{"formula": "tetragonal BaRu2Sb2", "sg": "I4/mmm", "xc": "r2SCAN meta-GGA", "V/N [A^3/atom]": 25}
{"formula": "EuHg3", "sg": "P63/mmc", "xc": "r2SCAN meta-GGA", "largest atom-resolved magnetic moment [μB]": 6.89, "μ0M [T]": 0.00, "abs((N_↑ − N_↓)/(N_↑ + N_↓)) at EF [%]": 0.0, "energy of the lowest non-ferromagnetic order relative to the ferromagnetic state [meV per magnetic atom]": -11}
{"formula": "CeRh2B2C", "sg": "I4/mmm", "xc": "DFT (PBE)", "crystallographic density Dx [g/cm3]": 8.33, "formation energy ΔEcp relative to the most competing phases [meV atom⁻¹]": -26, "energy of cohesion [eV per atom]": 6.65, "electronic density of states at the Fermi level N(EF) [per eV per atom]": 0.65}
{"formula": "CsBiO2", "sg": "C2/c", "xc": "HSE06 hybrid DFT", "calculated minimum direct energy gap [eV]": 3.35}
{"formula": "Sr2PI", "sg": "R-3m", "xc": "r2SCAN meta-GGA", "heat of formation [eV per atom]": -1.7}
{"formula": "orthorhombic Rb2Sr(O2)2", "sg": "Ibam", "xc": "r2SCAN meta-GGA", "calculated band gap [eV]": 2.5}
{"formula": "monoclinic ScCrF5", "sg": "C2/m", "xc": "r²SCAN+U+rVV10", "crystallographic density Dx [g/cm3]": 3.07, "formation energy ΔEcp relative to the most competing phases [meV atom⁻¹]": 39}
{"formula": "hexagonal CsIrS2", "sg": "P63/mmc", "xc": "DD-r²SCANH with spin-orbit coupling", "calculated band gap [eV]": 2.3}
{"formula": "Cs2Au2SeS", "sg": "Amm2", "xc": "r2SCAN meta-GGA", "magnetic moment [μB per atom]": 0.0}
{"formula": "tetragonal cesium hexafluoroarsenate", "sg": "P42/mmc", "xc": "DFT (PBE)", "calculated band gap [eV]": 5.6}
{"formula": "monoclinic Cs2TiS5", "sg": "P21", "xc": "r²SCAN+rVV10", "magnetic moment [μB per atom]": 0.0}
{"formula": "orthorhombic V2Pt3", "sg": "Pmm2", "xc": "r²SCAN+D4", "crystallographic density Dx [g/cm3]": 15.88, "formation energy ΔEcp relative to the most competing phases [meV atom⁻¹]": 25, "electronic density of states at the Fermi level N(EF) [per eV per atom]": 0.73}
{"formula": "triclinic NaF2(BF4)", "sg": "P-1", "xc": "r2SCAN meta-GGA", "heat of formation [eV per atom]": -2.4}
{"formula": "U3Cu3P4", "sg": "I-43d", "xc": "DFT (PBE)", "magnetic moment [μB per atom]": 0.0}
{"formula": "cubic lead monoxide", "sg": "P213", "xc": "r2SCAN meta-GGA", "V/N [A^3/atom]": 20, "measured": "PbO (P4/nmm): volume 19.83 Å³/atom (295 K, diffraction)"}
{"formula": "cubic Ta2ReOs", "sg": "Fm-3m", "xc": "r2SCAN meta-GGA", "shear modulus μ [GPa]": 141, "Young's modulus [GPa]": 367}